Formula & Symmetry & Case & Theory & Remark & Result & experiment \\
\hline
BaNaCuO$_{2}$ & C2/c, monoclinic & - & DFT (PBE) & doubtful & lattice constant a 8.724 Å; β of the conventional cell 128.5 ° & - \\
Zn$_{6}$S$_{4}$TeSe & R3, rhombohedral & Ag-for-Zn substitution (next to 3 S and 1 Te), substituted fraction x = 1/12 & DFT (PBEsol) & - & lattice constant a 6.802 Å; lattice constant c 19.10 Å; mean distance from the doped site to its 4 nearest neighbours 2.532 Å; change in volume per atom 0.797 % & - \\
WTaS4 & P-6m2 & - & PBE+D3(BJ) & - & lattice constant a 3.227 Å; lattice constant c 12.03 Å & - \\
La$_{2}$NiZnO$_{6}$ & R$\bar{3}$, rhombohedral & - & DFT (PBEsol) & - & lattice constant a 5.497 Å; lattice constant c 13.02 Å & - \\
tetragonal HfO$_{2}$ & - & with +2.25% equibiaxial strain applied parallel to (001) & DFT-LDA & - & lattice constant a 3.607 Å; lattice constant c 5.032 Å & - \\
GaBAl2As2Sb2 & Cm & - & DFT (PBEsol) & - & lattice constant a 13.26 Å; lattice constant b 4.002 Å; lattice constant c 6.993 Å; density 4.788 g/cm³; mean distance to the nearest neighbour 2.328 Å; β of the conventional cell 99.39 ° & - \\
NaBiSSe & R3m & - & DFT (PBEsol) & - & lattice constant a 4.088 Å; lattice constant c 20.63 Å; density 5.722 g/cm³; mean distance to the nearest neighbour 2.874 Å; shortest distance between two atoms 2.840 Å & - \\
LaNiSi & I4$_{1}$md, tetragonal & - & DFT-LDA & - & lattice constant a 4.113 Å; lattice constant c 13.63 Å; density 6.500 g/cm³; mean distance to the nearest neighbour 2.541 Å; shortest distance between two atoms 2.314 Å & a = 4.18, c = 14.078 Å (powder XRD) \\
TiN & I4/mmm & F substituting for N, under +0.75% of biaxial strain in the (001) plane, 1 in 16 & DFT (PBEsol) & - & lattice constant a 2.997 Å; lattice constant c 4.219 Å; mean distance from the doped site to its 6 nearest neighbours 2.301 Å; change in volume per atom 0.674 % & - \\
In2PAs & Pmn21 & - & DFT (PBEsol) & - & lattice constant a 4.222 Å; lattice constant b 7.310 Å; lattice constant c 6.924 Å; density 5.215 g/cm³; mean distance to the nearest neighbour 2.566 Å; mean distance from In to its 4 nearest neighbours 2.590 Å & - \\
ordered InSe$_{0.5}$S$_{0.5}$ & P3m1, trigonal & - & PBE+D3(BJ) & - & lattice constant a 3.948 Å; lattice constant c 16.26 Å; density 5.154 g/cm³; mean distance to the nearest neighbour 2.592 Å; mean spacing of the layers 8.131 Å & - \\
SiC & - & ultrathin sheet & DFT (PBE) & - & lattice constant a 3.103 Å; mean distance to the nearest neighbour 1.791 Å; height between the outermost atoms 0.000 Å; mean distance from Si to its 3 nearest neighbours 1.791 Å & - \\